| Compound | Symmetry | Theory | Cell volume per atom [Å³/atom] | measured |
|---|---|---|---|---|
| Bi₂GeO₅ | Cmc2₁, #36 | r²SCAN+rVV10 | 14.4 | volume = 14.46 Å³/atom (diffraction) |
| 1T-TaS2 | P-3m1 | rev-vdW-DF2 | 19.2 | TaS2 (Fmm2): volume = 35.06 Å³/atom (diffraction) |
| LaNi4Ga6 | P-6m2 | r²SCAN | 15.0 | - |
| LiAg₇Ga₈O₁₆ | C2/m, #12 | r²SCANh | 11.8 | - |
| Y₁₂In₁₁SbS₃₆ | Pm, #6 | HSE06+D3 | 26.4 | - |
| Pb₂₇Sn₈ReTe₃₆ | Amm2, #38 | r²SCAN+rVV10 | 33.4 | - |
| La₁₈Mn₈AgSb₃₆ | C2, #5 | r²SCAN | 29.5 | - |
| YCu₅Sn | Pnma, #62 | r²SCAN | 15.2 | - |